{"formula": "Zr2Se3S", "sg": "Cm", "case": "sheet, 1 layer", "xc": "LDA", "ionization potential (IP) [eV]": 5.79}
{"formula": "rock-salt SrS", "sg": "Fm3̄m, cubic", "case": "(001) surface, 9.0 Å film", "xc": "PBE+D3(BJ)", "ionization potential (IP) [eV]": 4.51}
{"formula": "orthorhombic ordered In₀.₂Ga₀.₈As", "sg": "Imm2, orthorhombic", "case": "(100) surface, 4.1 Å film", "xc": "PBE", "ionization potential (IP) [eV]": 5.20}
{"formula": "monoclinic AlNbO4", "sg": "C2/m", "case": "(100) surface, 11.7 Å film", "xc": "PBE", "ionization potential (IP) [eV]": 7.65}
{"formula": "1T-PtSe₂", "case": "2D sheet, 2 layers", "xc": "PBE+D3(BJ)", "ionization potential (IP) [eV]": 4.79}
{"formula": "trigonal InGaNAs", "sg": "P3m1, trigonal", "case": "(112̄0) surface, 3.7 Å film", "xc": "PBE", "ionization potential (IP) [eV]": 5.12}
{"formula": "tetragonal CdZn₂S₃", "sg": "I4̄m2, tetragonal", "case": "(100) surface, 7.9 Å film", "xc": "PBEsol+D3(BJ)", "ionization potential (IP) [eV]": 6.04}
{"formula": "tetragonal scheelite BiVO₄", "case": "(001) surface, 8.7 Å film", "xc": "LDA+U", "ionization potential (IP) [eV]": 7.19}
{"formula": "InAlPAs", "sg": "P3m1", "case": "(11-20) surface, 10.3 Å film", "xc": "HSE06@PBE", "ionization potential (IP) [eV]": 5.59}
{"formula": "B1 KCl", "case": "(001) surface, 6.2 Å film", "xc": "PBE", "ionization potential (IP) [eV]": 6.17, "experimental value": "KCl (Fm-3m): ionisation energy = 8.72 eV (photoelectric threshold)"}
{"formula": "orthorhombic ordered LiBiSe₁.₅S₀.₅", "sg": "Imm2, orthorhombic", "case": "(100) surface, 5.6 Å film", "xc": "LDA", "ionization potential (IP) [eV]": 5.07}
{"formula": "β-Sn₃N₄", "case": "(0001) surface, 8.6 Å film", "xc": "r²SCAN", "ionization potential (IP) [eV]": 5.92, "experimental value": "Sn3N4 (Fd-3m): ionisation energy = 5.9 eV (film)"}
{"formula": "zinc-blende BP", "sg": "F4̄3m, cubic", "case": "(110) surface, 9.6 Å film", "xc": "PBEsol", "ionization potential (IP) [eV]": 5.59}
{"formula": "rhombohedral SnCdSeTe", "sg": "R3m, rhombohedral", "case": "(112̄0) surface, 6.5 Å film", "xc": "r2SCAN+SOC", "ionization potential (IP) [eV]": 5.07}
{"formula": "wurtzite SnC", "case": "(112̄0) surface, 5.3 Å film, hydrogen-capped", "xc": "HSE06@PBE", "ionization potential (IP) [eV]": 5.52}
{"formula": "monoclinic ordered Hf₀.₇₅Zr₀.₂₅S₁.₂₅Se₀.₇₅", "sg": "Pm, monoclinic", "case": "2D sheet, 2 layers", "xc": "rev-vdW-DF2", "remark": "doubtful", "ionization potential (IP) [eV]": 6.11}